First-principles data

Crystal, Space group, System, observed, Theory, Remark, Result
Ca2FeMoBi4, No. 115, -, -, MACE-MPA-0 (machine-learned potential), -, minimum optical phonon frequency ω_min at the Γ point (imaginary modes negative) -92.43 cm^-1
tetragonal PbTiO3, -, uniaxially strained by +3% along [001], "unstrained PbTiO3 (macedonite, tetragonal, P4mm): density = 7.82 g/cm³ (natural mineral); unstrained PbTiO3 (tetragonal, P4mm): a = 3.904, c = 4.151 Å", GGA-PBEsol, -, lattice parameter a 3.838 Å; mass density 7.792 g/cc; mean nearest-neighbour distance 1.984 Å; shortest O–neighbor distance in the first coordination shell 1.754 Å; longest O bond length in the first coordination shell 1.966 Å; average strain perpendicular to the loading direction -0.622 %
PtGe, No. 216, -, PtGe (Pnma): volume = 16.14 Å³/atom (diffraction), GGA-PBE, -, volume 22.3 Å³ per atom
Ag2ZnHgAs2S6, No. 1, -, -, GGA-PBEsol, -, ΔEf -0.23 eV atom⁻¹
InGaNSb, No. 160, "(0001) biaxial strain, ε = -1%", -, r2SCAN+D3(BJ), -, "near-Fermi-level density of states (DOS, window half-width ≈ 0.2 eV) 0.172 states/eV per atom"
Zn4S3Se, No. 156, sheared by +1.2% between the [0001] and [1-100] axes, -, Stillinger-Weber (force field), -, strain energy 0.252 meV/atom; shearing stress 0.336 GPa
MnFeAlSb, No. 4, -, -, GGA-PBE, -, "near-Fermi-level density of states (DOS, window half-width ≈ 0.2 eV) 0.777 states/eV per atom; spin polarization around the Fermi energy -55.44 %; maximum spin magnetic moment on a single atom 2.383 Bohr magnetons"
NaSb, No. 225, -, -, MS2, doubtful: it includes the strain energy of another functional's geometry, ΔE (vs. P21/c phase) 646.0 meV/atom
YCrO3, R-3c, "-1.5% biaxial strain in the (0001) plane, other dimensions held", -, GGA-PBE, -, mean nearest-neighbour distance 2.001 Å; shortest Y–neighbor distance in the first coordination shell 2.202 Å; longest Y bond length in the first coordination shell 2.202 Å
Cd3HgS3Se, No. 6, -, -, HSE, -, calculated lowest direct band-gap energy E_dir 1.121 eV
MoReS4, -, "nanosheet, in-plane εxx = εyy = +1.6%", -, CHGNet 0.3.0 (machine-learned potential), -, strain energy 5.873 meV/atom; avg. in-plane σ2D (tension > 0) 1.912 N/m
Cs4CdAsP, No. 160, -, -, r²SCAN, -, calculated band gap 0.92 eV
In5PAs4, Cm, -, -, r²SCAN, -, avg. NN distance at the In site (4 neighbors) 2.627 Å
NaBaZrBiO6, F-43m, "+2.4% biaxial strain in the (001) plane, other dimensions held", -, GGA-PBE, doubtful, calculated lowest direct band-gap energy E_dir 0.871 eV
SiGe, No. 25, "(001) biaxial strain, ε = +0.8%", -, GFN1-xTB (tight binding), -, minimum optical phonon frequency ω_min at the Γ point (imaginary modes negative) 77.30 cm^-1
Ag2CuSn, No. 156, -, -, r²SCAN, -, "near-Fermi-level density of states (DOS, window half-width ≈ 0.2 eV) 0.300 states/eV per atom"